Computed values

DFT (r2SCAN) predicts that the (120) surface of ordered MgTe0.25Se0.5S0.25 [Pmn2_1, no. 31] has an E_surf of 0.5 J/m². hybrid DFT (HSE06) predicts that neodymium orthoantimonate [P2_1/c, no. 14] has a heat of formation of -2.4 eV/atom. DFT-PBEsol gives CuGe2As3 [Cc] (remark: 26% if the elements aren't told apart) a proportion of the equilibrium particle surface occupied by the dominant facet type of 15 %. hybrid DFT (HSE06) predicts that mercury(II) sulfate [Pmn2_1, no. 31] has a calculated bandgap of 3.2 eV. In the lab, HgSO4 (Pmn21) shows a band gap of 4.13 eV (298 K, UV-Vis-NIR transmittance). r²SCAN+U predicts that the (001) surface of MnLa3LiO7 [P2_1/m, no. 11] has an ionization energy of 4.6 eV. r²SCAN+rVV10 predicts that SnAg4 [P2_1/m, no. 11] has a bulk modulus K of 101 GPa. r²SCAN with independent particles and HSE06's gap, where absorption reaches 1 per μm predicts that wakefieldite (yttrium vanadate) (gap: HSE06, wavelength: 589, thickness: 500) (remark: 0.36 eV above the gap) has an E(α = 1 μm⁻¹) of 4.85 eV. an optimally tuned hybrid (PBE-based, with a spin-orbit correction) predicts that Zr3Ca2O8 [C2/m, no. 12] has a calculated Eg^dir − Eg (optimally tuned hybrid) of 0.11 eV. DFT (r2SCAN) predicts that AgSb2As [P4mm, no. 99] has a mass per unit volume of 7.28 g cm⁻³, a ΔE vs. competing phases of 129 meV atom⁻¹, an atomisation energy per atom of 2.58 eV/atom and an electronic DOS g(EF) of 0.35 per eV per atom. r²SCAN+rVV10 gives tantalum monosulfide [P6_3/mmc, no. 194] a bulk modulus K of 215 GPa. hybrid DFT (HSE06) gives ZnSr3ON2 [P4/mmm, no. 123] an atomic volume of 18 Å^3/atom. DFT (r2SCAN) gives NiSnSe [P213] a bulk modulus K of 98 GPa.